DFT results

HfZrTi2O8 in C2/m
functional: PBE
lattice parameter a: 9.513 Å
b-axis lattice constant: 6.246 Å
c-axis lattice parameter: 4.756 Å
crystallographic density D_x: 5.799 g/cc
mean nearest-neighbour distance: 2.004 Å
angle β between the conventional lattice vectors a and c: 90.54 °

CuCrS2 in P-3m1
functional: PBE
crystallographic density D_x: 4.920 g/cc
mean nearest-neighbour distance: 2.454 Å
lattice parameter a: 3.516 Å
c-axis lattice parameter: 5.665 Å
average distance from the Cr site to its 6 nearest neighbors: 2.433 Å

Ba5SnO6, sheet, on the lattice of Pb5SnO6
functional: HSE06@PBE
computed direct band gap: 1.090 eV

PbMg2I6 in R3m, -1.6% uniaxial strain along [0001]
functional: PBE+D3(BJ)
volume per atom: 36 A^3/atom

Sn2Si3C4Ge in Cm, +3% biaxial strain in the (001) plane
functional: r2SCAN
remark: doubtful: the k-mesh, or the interpolation on it, may be too coarse
d_min(Ge–first shell): 2.281 Å
d_max from Ge to its first coordination shell: 2.369 Å

HfZr2N3 in P-3m1, +2% biaxial strain in the (0001) plane, other dimensions held
functional: SevenNet-0 (machine-learned potential)
strain energy E_s: 16.95 meV per atom
average in-plane stress (tensile positive): 10.78 GPa

MnFe3 in P2/m
functional: MACE-MPA-0 (machine-learned potential)
lowest ω_opt(Γ) (< 0 if imaginary): 114.4 cm-1

ThCN in C2/m, +2% biaxial strain in the (100) plane, other dimensions held
functional: r2SCAN
static dielectric constant κ: 21

H2YGaO4 in Pm
functional: PBE
remark: doubtful
directionally averaged hole effective mass (harmonic mean): 2.857 m_e

L12 Pd3Fe
functional: r2SCAN
magnetic moment per atom: 1.1 Bohr magnetons per atom
measured: saturation moment per atom = 1.147 μB (experimental moment per unit cell)

delta-tantalum(III) nitride in Fm-3m
functional: PBEsol
volume per atom: 11 A^3/atom
measured: TaN (P6/mmm): volume = 11.28 Å³/atom (diffraction)

Hf3Ti2MoN6 in Pm, -2.4% biaxial strain in the (010) plane
functional: r2SCAN
lattice parameter a: 5.318 Å
b-axis lattice constant: 3.170 Å
c-axis lattice parameter: 7.362 Å
crystallographic density D_x: 10.85 g/cc
mean nearest-neighbour distance: 2.118 Å
d_min(N–first shell): 2.003 Å

Cd2SeTe in P3m1
functional: PET-OMat-S (machine-learned potential)
formation energy: -0.5 eV atom⁻¹

GaAl4As5 in I-4
functional: RPBE
directionally averaged hole effective mass (harmonic mean): 0.207 m_e

SnWO5 in Cc
functional: r2SCAN
remark: doubtful
directionally averaged hole effective mass (harmonic mean): 7.816 m_e

rock salt columbium carbide, +2.25% biaxial strain in the (001) plane, other dimensions held
functional: PET-OMat-S (machine-learned potential)
lowest ω_opt(Γ) (< 0 if imaginary): 415.8 cm-1

orthorhombic tridymite (SiO2) in C2221, -0.75% uniaxial strain along [100]
functional: PBE
volume per atom: 16 A^3/atom
measured: unstrained SiO2 (C2221): volume = 15.08 Å³/atom (diffraction)

tetranickel nitride (Ni4N) in P-43m
functional: PBEsol
volume per atom: 10 A^3/atom

TaWTiN3 in P-62m
functional: PBEsol
near-Fermi-level density of states (DOS, window half-width ≈ 0.4 eV): 0.150 states/eV per atom
relative energy E_rel (reference: P-6 ordering): 3.032 meV per atom

Mg3HgSTe3 in Pmm2
functional: r²SCAN+SOC
computed direct band gap: 1.404 eV

Ga6PAs5 in P3m1
functional: PBE0
computed direct band gap: 2.148 eV

osmium (Os) in P6_3/mmc
functional: PBE
incompressibility: 417 GPa
measured: bulk modulus = 373 GPa (polycrystal, 298 K)

In2GaAlS6 in P-6m2
functional: PBE
remark: without LO-TO splitting
ω_max(Γ): 415 cm-1

NaPdGa8 in C2/m
functional: PBEsol
remark: doubtful
near-Fermi-level density of states (DOS, window half-width ≈ 0.2 eV): 0.296 states/eV per atom